Computed values

When a freestanding sheet of GaInS₂ (biaxially strained in plane by -1.5%) is calculated with DFT-r2SCAN, the strain energy per atom is 4.637 meV/atom and the mean in-plane 2D stress (positive = tensile) is -1.586 N/m.
We ran DFT (LDA) on GeSi₉ (R3m, #160) ((0001)-plane biaxial strain: -1.5%) (remark: doubtful: the gap is so narrow that the bands may be inverted) and found that its effective mass of electrons is 0.26 m₀.
We ran DFT-PBEsol on Ag2TaNbO6 (R3) (+2.4% biaxial strain in the (11-20) plane) (remark: doubtful) and found that its hole eff. mass (directional harmonic avg.) is 1.624 m₀.
When WCrGe2Si2 (Amm2) (-1% biaxial strain in the (100) plane) is calculated with DFT (LDA), the strain energy per atom is 4.183 meV/atom and the ⟨σ∥⟩ (tension positive) is -5.320 GPa.
When a freestanding sheet of Re₃S₅Se (same cell size and shape as W₃S₅Se) is calculated with PW91, the theoretical band-gap energy is 0.0 eV.
When alpha-BeCl₂ ([001] axis strained by +4.5%, remaining dimensions unchanged) is calculated with r²SCAN+D3(BJ), the effective mass of electrons is 0.52 m₀.
We ran SevenNet-0 (machine-learned potential) on L10 FePd (P4/mmm) and found that its E − E(CuPt-type) is -5.73 meV/atom.
When MgF₂ (P3₁21, #152) is calculated with DFT-PBEsol, the effective mass of electrons is 0.69 m₀.
When Mn2SeTe (P3m1) (on the lattice of Zn2SeTe) is calculated with DFT-PBEsol, the ⟨vF⟩ is 1.862 10⁵ m/s and the maximum atom-resolved spin moment is 4.053 μ_B.
We ran DFT-PBEsol on Ga2Al4As3Sb3 (Cm) (+6.75% shear strain between [100] and [010]) and found that its strain energy per atom is 15.54 meV/atom and its tangential stress is 2.851 GPa.
When Hf₅SiN₈ (I4̄, #82) is calculated with PET-OMat-S (machine-learned potential), the ΔEf is -1.4 eV per atom.
When Sn₆W₆Lu (P6/mmm, #191) is calculated with DFT-PBEsol, the density is 13.26 g/cm^3, the mean nearest-neighbor separation is 2.847 Å, the a is 5.548 Å, the unit cell dimension c is 9.348 Å and the average of the 10 shortest interatomic distances from the W site is 2.826 Å.
When TaNb3As2N2 (Pmm2) is calculated with DFT-PBEsol, the mean atomic volume is 14 A^3/atom.
When CuNaBr₂ (P4/mmm, #123) is calculated with DFT (LDA) (remark: without LO-TO splitting), the highest phonon wavenumber at q = 0 (without LO–TO splitting) is 245 cm-1.
When TiZrBa₂O₆ (P4/mmm, #123) ([100] axis strained uniaxially by +1.2%) is calculated with PET-OMAD-S (machine-learned potential), the strain energy per atom is 1.521 meV/atom and the σ (uniaxial, tension positive) is 2.961 GPa.
We ran DFT-PBE on GeSiN₂O (Cc, #9) ((001)-plane biaxial strain: +1.5%) and found that its a is 9.349 Å, its unit-cell edge length b is 5.770 Å, its unit cell dimension c is 5.012 Å, its density is 3.556 g/cm^3, its mean nearest-neighbor separation is 1.713 Å and its shortest center-to-vertex distance in the O coordination polyhedron is 1.643 Å.
We ran SevenNet-l3i5 (machine-learned potential) on MnCdTe₂ (P4/mmm, #123) (remark: not the ground state) and found that its mean atomic volume is 27 A^3/atom.
When Al₃CoAg (R3m, #160) is calculated with DFT-PBE, the ⟨ρλ⟩ (orientational average) is 9.805 10⁻¹⁶ Ω m², the ρ0λ within the basal plane is 9.987 10⁻¹⁶ Ω m² and the (ρλ)_c is 9.459 10⁻¹⁶ Ω m².
We ran GW (G0W0 from PBE) on CdI2-type MgBr₂ (P3̄m1, #164) and found that its theoretical Eg^dir is 6.560 eV. Experiment gives MgBr2 (P-3m1) a band gap of 8.2 eV.
We ran DFT (LDA) on NaBiSn2O6 (R3) (at 4 GPa) and found that its a is 5.577 Å, its unit cell dimension c is 13.70 Å, its density is 7.633 g/cm^3, its mean nearest-neighbor separation is 2.083 Å and its average of the 6 shortest interatomic distances from the Sn site is 2.047 Å.
We ran DFT-PBE on 2H-GaP and found that its density is 4.012 g/cm^3, its mean nearest-neighbor separation is 2.381 Å, its a is 3.880 Å, its unit cell dimension c is 6.393 Å and its average of the 4 shortest interatomic distances from the P site is 2.383 Å. In the lab, GaP (P63mc) shows a = 3.839, c = 6.34 Å (nanostructure, powder X-ray diffraction). In the lab, GaP (cubic -43m, F-43m) shows a density of 4130 kg/m³.
We ran DFT-r2SCAN on TiZrCl₈ (P2, #3) ((001)-plane biaxial strain: +1%) (remark: doubtful) and found that its hole eff. mass (directional harmonic avg.) is 1.937 m₀.
When Hf2Zr2TiN5 (Immm) is calculated with PET-OMat-S (machine-learned potential), the mean atomic volume is 12 A^3/atom.
We ran DFT-PBEsol on MoVN₂ (P3̄m1, #164) (P3̄m1 site ordering, fraction of unlike pairs = 12%) and found that its mean atomic volume is 9 A^3/atom.